Simulation summary

## InBSb2 in R3m
PET-OMat-S (machine-learned potential) results
cell volume per atom: 26.0 Å^3/atom

## AlMoTiC in #164, at 4 GPa
GGA-PBEsol results
lowest zone-centre optic mode frequency (negative when imaginary): 98.30 1/cm

## Ir6TiBaSi4 in #191
MACE-MPA-0 (machine-learned potential) results
E_form: -0.47 eV/atom

## MoReS2Se2 in P-6m2, +1.5% uniaxial strain along [11-20]
r2SCAN+rVV10 results
theoretical energy band gap: 0.00 eV

## Mg3CTe in #221, +1.6% biaxial strain in the (001) plane, other dimensions held
GGA-PBEsol results
lowest zone-centre optic mode frequency (negative when imaginary): 106.8 1/cm

## Mo2SeTe3, sheet
HSE06@PBE results
theoretical lowest direct bandgap: 1.573 eV

## GePbCSn in P3m1
PET-OMat-S (machine-learned potential) results
remark: without LO-TO splitting
highest-frequency Γ mode without LO–TO splitting: 535 1/cm

## SrKCO3F in #187, +3% uniaxial strain along [0001]
GGA-PBEsol results
electron band mass: 0.61 m0

## CoNa2GeO4 in #31, spins alternating (001) planes
mBJ results
magnetic moment: 0.00 μB per atom

## TiTa3Co8 in P-4m2, -2% biaxial strain in the (001) plane
EAM (force field) results
cell volume per atom: 12.8 Å^3/atom

## 3R-WS2 in R3m, +1.6% uniaxial strain along [11-20]
HSE06@PBE results
theoretical lowest direct bandgap: 2.338 eV
experimental value: unstrained WS2 (3R, R3m): smallest direct gap 2.06 eV (77 K, A exciton transition energy, exciton binding not added)

## GeC7 in #215
DFT-LDA results
hole conductivity effective mass (directional harmonic mean): 0.356 m0

## Ba2TiVO6 in P4/mmm, +3% uniaxial strain along [001]
SevenNet-0 (machine-learned potential) results
cell volume per atom: 13.1 Å^3/atom

## PbCdMnFe in #99, at 4.5 GPa
WC results
magnetic moment: 1.43 μB per atom

## hcp zirconium
r²SCAN results
cell volume per atom: 23.5 Å^3/atom
experimental value: volume 23.28 Å³/atom (diffraction)

## NiPtFe2 in #65
EAM (force field) results
remark: without LO-TO splitting
highest-frequency Γ mode without LO–TO splitting: 270 1/cm

## rock-salt TiN in Fm-3m, -0.75% uniaxial strain along [111]
rev-vdW-DF2 results
cell volume per atom: 9.5 Å^3/atom
experimental value: unstrained TiN (Fm-3m): volume 9.51 Å³/atom (diffraction)

## TiSnBa2O6 in #99, started as P4mm
GGA-PBEsol results
cell volume per atom: 13.4 Å^3/atom

## AuAgSn2 in Pmma
PET-OMat-S (machine-learned potential) results
remark: without LO-TO splitting
highest-frequency Γ mode without LO–TO splitting: 180 1/cm

## GaAlSb2 in P2/m
GGA-PBEsol results
Sb-site bond length averaged over the 4 nearest neighbours: 2.713 Å

## Pd2GeSi in #26, +5.4% shear strain between [001] and [100]
PBE+SOC results
electronic density of states near the Fermi level (within about 0.2 eV): 0.286 states/eV per atom

## SnGe3Si2N8 in #6
r²SCAN results
cell volume per atom: 12.3 Å^3/atom

## GePSe3 in #12, on the lattice of SnPSe3
WC results
hole conductivity effective mass (directional harmonic mean): 0.600 m0

## SnZnSeTe in #187
r2SCAN+rVV10 results
ρ: 4.714 g/cm^3
average nearest-neighbor distance ⟨d_NN⟩: 2.648 Å
a-axis length: 4.196 Å
cell parameter along the c axis: 18.05 Å
Zn-site bond length averaged over the 3 nearest neighbours: 2.500 Å